tetragonal ZrHfSi₂O₈ (I4̄m2), +0.8% biaxial strain parallel to (001) by DFT (PBE) => volume 11.3 Å³/atom
Ba2LaSbO6 (R-3), -2% biaxial strain in the (0001) plane by r2SCAN meta-GGA => lowest optical phonon at the zone centre (negative if imaginary) -54.26 cm⁻¹
hexagonal Ti₂LaCsSe₆ (P6̄m2) by PET-OMat-S (machine-learned potential) (remark: without LO-TO splitting) => highest zone-center phonon 344 cm-1
FeB-type NiY by DFT (PBEsol) => lattice constant a 7.042 Å, lattice constant b 4.067 Å, lattice constant c 5.401 Å, density 6.338 g/cm³, mean distance to the nearest neighbour 2.658 Å [measured: a = 7.12 Å (single crystal, single-crystal rotation and Weissenberg X-ray photographs, on the paper's own axes)]
Co6ZnGeC2 (P4/mmm), -0.8% biaxial strain in the (001) plane by PET-OMAD-S (machine-learned potential) => volume 9.9 Å³/atom
orthorhombic ZnYLiP₂ (Pmmm) by PET-OMAD-S (machine-learned potential) => formation energy -0.78 eV/atom
monoclinic Cu₂NiIr (Cm) by DFT (PBEsol) => density 13.15 g/cm³, mean distance to the nearest neighbour 2.485 Å, lattice constant a 8.456 Å, lattice constant b 2.594 Å, lattice constant c 4.434 Å, β of the conventional cell 100.9 °
orthorhombic Al₃RhRu₄NbTi (Amm2) by DFT (PBEsol) => volume 13.9 Å³/atom
trigonal TiWN₂ (P3̄m1), same cell size and shape as WMoN₂ by r2SCAN meta-GGA => density of states within about 0.2 eV of the Fermi level 0.203 states/eV per atom, mean Fermi velocity 4.148 10⁵ m/s
zinc-blende InP, uniaxial strain ∥ [110]: -0.75% by DFT (PBEsol) (remark: without LO-TO splitting) => highest zone-center phonon 297 cm-1 [measured: unstrained InP (zinc blende, F-43m): highest zone-centre phonon = 302 cm⁻¹ (confocal micro-Raman)]
monoclinic Ni₃RuGeSi₃ (Pm) by LAK => density of states within about 0.2 eV of the Fermi level 0.222 states/eV per atom
trigonal AlGa₂In₃As₆ (P3m1) by PET-OMat-S+D3(BJ) (machine-learned potential) => shear modulus (Hill average) 29.18 GPa, Young's modulus (Hill average) 75.42 GPa, elastic constant C11 100.9 GPa, elastic constant C12 45.39 GPa, elastic constant C13 31.98 GPa, elastic constant C33 124.9 GPa
monoclinic PbSi₅Ge₆ (Cm) by DFT (PBE) => formation energy 0.10 eV/atom
rhombohedral TaLaMg₂O₆ (R3̄) by MACE-MPA-0+D3(BJ) (machine-learned potential) => elastic constant C44 70.75 GPa
body-centered cubic Ag₃PO₄ by DFT (PBE) => formation energy -1.03 eV/atom [measured: formation enthalpy = -1005 kJ/mol (298 K)]
CaZnO2 (R-3m) by MACE-MPA-0 (machine-learned potential) => lowest optical phonon at the zone centre (negative if imaginary) 108.0 cm⁻¹